DFT results

In the lab, SnO (P4/nmm) shows a band gap of 0.7 eV (indirect, approximate). When SnO in No. 31 is calculated with r2SCAN+D3(BJ), the computed VBM–CBM gap is 1.67 eV.
When NdTeF in P4/nmm is calculated with PBEsol+SOC, the density of states N(E) averaged over approximately EF ± 0.2 eV is 2.028 states/eV per atom, the maximum local spin moment is 2.974 μ_B and the max. abs. orbital moment on a single atom is 2.633 μ_B.
When Rb3CoH6 in No. 225 is calculated with LDA, the G_VRH is 21.63 GPa, the Hill-averaged Young's modulus is 53.31 GPa, the C11 is 63.87 GPa, the C12 is 17.88 GPa and the C44 is 20.76 GPa.
We ran LDA on PtN2 in No. 205 (-1.6% equibiaxial strain in (001)) and found that its E(ε) − E(0) is 13.92 meV/atom and its mean in-plane normal stress in the tension-positive convention is -16.05 GPa.
We ran r²SCAN on Ba3MgFe2O9 in No. 164 and found that its ΔHf is -2.31 eV atom⁻¹.
When NiAlCl6 in C2/m (+4.5% biaxial strain in the (100) plane, other dimensions held) is calculated with LDA, the magnetic moment is 0.12 μB/atom.
When Ti4RhCu in No. 65 is calculated with PET-MAD-S 1.6 (machine-learned potential), the ΔHf is -0.40 eV atom⁻¹.
Experimentally, unstrained Cu2ZnSiS4 (Pmn21) has a volume of 18.26 Å³/atom (296 K, diffraction). When wurtz-kesterite Cu2ZnSiS4 (-3% equibiaxial strain in (001)) is calculated with r²SCAN, the mean atomic volume is 17.4 Å³ per atom.
When RhCo7 in No. 225 is calculated with r²SCAN, the density of states N(E) averaged over approximately EF ± 0.2 eV is 0.725 states/eV per atom, the spin polarization near EF is -63.59 % and the maximum local spin moment is 1.988 μ_B.
We ran PBEsol on TaIr2 in Fd-3m and found that its frequency of the lowest Γ-point optical mode (negative values denote imaginary frequencies) is -109.6 cm-1.
When Rb2SrCdP2 in No. 115 is calculated with HSE06, the average electron effective mass is 0.17 m_0.
We ran TM on Mo2RhPt in No. 65 and found that its mean atomic volume is 14.8 Å³ per atom.
We ran r²SCAN on IrPtAg2Al4 in P4mm and found that its density of states N(E) averaged over approximately EF ± 0.2 eV is 0.266 states/eV per atom.
We ran LDA on CeSeF in P63/mmc (on the lattice of CeSF) and found that its magnetic moment is 0.31 μB/atom.
When Au2AgSn in No. 123 is calculated with MACE-MPA-0 (machine-learned potential), the C44 is 17.04 GPa and the Poisson's ratio (Hill) is 0.428.
We ran mBJ on C7H7ClO4 in No. 2 (at 0.5 GPa) (remark: doubtful) and found that its hole eff. mass (directional harmonic avg.) is 4.325 m_0.
When Mg2AgAlSe4 in I-42m is calculated with PBEsol, the ΔHf is -0.90 eV atom⁻¹.
We ran r²SCAN on Sc2FeAl4Si2 in I4/mmm and found that its C33 is 212.9 GPa, its C44 is 59.29 GPa, its Poisson's ratio (Hill) is 0.247, its aggregate compressional wave velocity VP is 7.449 km s⁻¹, its transverse elastic wave velocity in the polycrystal is 4.317 km s⁻¹ and its Debye temperature from elastic constants is 559.8 K.
We ran LDA on α-CF4 in No. 15 (at 0.5 GPa) and found that its computed VBM–CBM gap is 12.10 eV.
We ran PBEsol on AgCd2AlS4 in No. 121 and found that its average electron effective mass is 0.16 m_0.
When Au2CuIn in Pmmn is calculated with optB88-vdW (remark: doubtful: it includes the strain energy of another functional's geometry), the ΔHf is -0.08 eV atom⁻¹.
We ran PBEsol on Na2TlNbO4 in No. 121 (+2% (110) biaxial strain, out-of-plane dimension fixed) and found that its average electron effective mass is 0.66 m_0.
We ran HSE06 on SrLaF5 in P4/mmm and found that its computed min. direct gap is 7.650 eV.
When BaMg2LaFe in No. 123 (+2% equibiaxial strain in (001)) is calculated with r²SCAN, the ε⊥ (normal to the (001) plane) is -0.749 %.